Computed values

Crystal, Symmetry, Case, Theory, V/N [Å³ per atom], lab value
WNbMo2, "Fm-3m, cubic", -, DFT (PBEsol), 15.8, -
tetragonal WO3, "P4/nmm, tetragonal", -, SevenNet-l3i5 (machine-learned potential), 14.5, volume = 13.83 Å³/atom (diffraction)
cubic SrF2, "Fm-3m, cubic", -, PET-OMat-S (machine-learned potential), 16.8, volume = 16.26 Å³/atom (diffraction)
ordered In0.4Ga0.6Sb, "I-4m2, tetragonal", "(001) biaxial strain, ε = +2.4%", DFT (PBEsol), 31.5, -
wurtzite CdTe, P63mc, -, bond-order (force field), 34.1, CdTe (F-43m): volume = 34.01 Å³/atom (diffraction)
MoZrS4, "Cmmm, orthorhombic", P = 1 GPa, r2SCAN meta-GGA, 20.8, -
C14 ZrOs2, -, P = 3 GPa, DFT (PBE), 16.8, ZrOs2 (P63/mmc) at ambient pressure: volume = 16.57 Å³/atom (diffraction)
Co2Cu, P-3m1, -2% biaxial strain in the (0001) plane, MACE-MPA-0 (machine-learned potential), 11.0, -
zinc blende CdSe, -, "(111) biaxial strain, ε = +1.5%", r2SCAN meta-GGA, 29.3, unstrained CdSe (P63mc): volume = 28.05 Å³/atom (diffraction)
Zr4CN3, "R-3m, rhombohedral", "(0001) biaxial strain, ε = -1.2%", DFT (PBEsol), 11.9, -
alpha-PbO2-type GeO2, -, -, WC, 9.5, GeO2 (P42/mnm): volume = 9.22 Å³/atom (diffraction)
ordered WSe1.75Te0.25, "Pm, monoclinic", "(001) biaxial strain, ε = -0.8%", GFN1-xTB (tight binding), 18.6, -
Cd6S3Se2Te, P3m1, +0.75% biaxial strain in the (0001) plane, SevenNet-l3i5 (machine-learned potential), 29.2, -
PbSi3C4, "Amm2, orthorhombic", ordered variant in Pm, DFT (PBEsol), 12.1, -
ordered AuCl0.5I0.5, "R-3m, rhombohedral", -, DFT (PBEsol), 23.0, -
vacancy-ordered double perovskite Cs2PdI6, -, -, r2SCAN meta-GGA, 42.6, -
ordered Cd0.2Mg0.8S, "R3m, rhombohedral", -, DFT (PBEsol), 23.0, -
TiSi2O6, "C2, monoclinic", "(001) biaxial strain, ε = -0.75%", MACE-MPA-0+D3(BJ) (machine-learned potential), 14.2, -
EuW4Si2, Pnnm, -, PBE+U, 18.8, -
ordered Ga0.5Al0.5P, "P-4m2, tetragonal", -, GFN1-xTB (tight binding), 21.9, -
ordered Ga0.25Al0.75Sb, "P-4m2, tetragonal", P = 8 GPa, PET-MAD-S 1.6 (machine-learned potential), 26.0, -
ordered Sn0.25Ge0.5Si0.25O2, "Cmm2, orthorhombic", "(001) biaxial strain, ε = -1%", DFT (PBE), 9.8, -
ordered ScIn0.5Ga0.5O3, "P-3m1, trigonal", -, PET-MAD-S 1.6 (machine-learned potential), 12.2, -
PbCdSeTe, "R3m, rhombohedral", +0.8% [0001] uniaxial strain, revTPSS, 28.3, -